DFT results

PBEsol gives LiAg2Al (Fm-3m) an elastic constant C44 of 63.53 GPa, a Poisson's ratio (Hill average) of 0.312, a longitudinal speed of sound in a polycrystal of 4.481 km/s, a transverse speed of sound in a polycrystal of 2.343 km/s and an elastic Debye temperature of 314.6 K. PBEsol predicts that Ni (uniaxially strained by -0.75% along [110]) has a density of states within about 0.2 eV of the Fermi level of 1.615 states/eV per atom, a mean Fermi velocity of 2.939 10⁵ m/s, a spin polarisation near the Fermi level of -79.16 %, a largest spin moment on one atom of 0.694 μB, an energy relative to the unstrained cell of 0.591 meV/atom and a uniaxial stress, positive in tension of -2.378 GPa. When unstrained Ni (fcc, Fm-3m) is measured, the ordered moment is 0.6 μB (for Ni, 0 K, neutron diffraction). MACE-MPA-0 (machine-learned potential) gives ScInGa2O6 (R3) (remark: without LO-TO splitting) a highest zone-center phonon of 613 cm⁻¹. PW91 gives ordered Sn0.75Si0.25O2 (Cmmm) (uniaxially strained by +3% along [001]) (remark: doubtful: the gap is so narrow that the bands may be inverted) an electron effective mass of 0.14 electron masses. HSE06 predicts that vacancy-ordered double perovskite Rb2PtI6 (under biaxial strain of +3% in the (001) plane, other dimensions fixed) has a calculated band gap of 1.32 eV. Measurements on unstrained Rb2PtI6 (Fm-3m) find an optical gap of 1.33 eV (powder). PBE gives Al4PAsSb2 (Pm) a hole mass (harmonic mean over directions) of 0.330 m_e. CHGNet 0.3.0+D3(BJ) (machine-learned potential) gives 2H-WSe2 a lowest optical phonon at the zone centre (negative if imaginary) of 18.62 cm⁻¹. MACE-MPA-0+D3(BJ) (machine-learned potential) gives LuScTa2O8 (P2) a formation energy of -3.46 eV per atom. revPBE predicts that RuRh2Ni3Al6 (Pmm2) has a density of states within about 0.4 eV of the Fermi level of 0.419 states/eV per atom. PBEsol predicts that ordered Mg0.5Zn0.5Se (R3m) has a formation energy of -0.92 eV per atom. PBE predicts that ordered Al0.75Sc0.25N (P-43m) has a density of 3.252 g/cm³, a mean distance to the nearest neighbour of 1.946 Å, a lattice constant a of 4.529 Å and a mean distance from the Al site to its 4 nearest neighbours of 1.930 Å. PET-OMat-S (machine-learned potential) predicts that rock-salt ZnO (Fm-3m) (+1.6% biaxial strain in the (001) plane) has a volume of 10.3 Å³ per atom. When unstrained ZnO (P63mc) is measured, the volume is 11.90 Å³/atom (298 K, diffraction).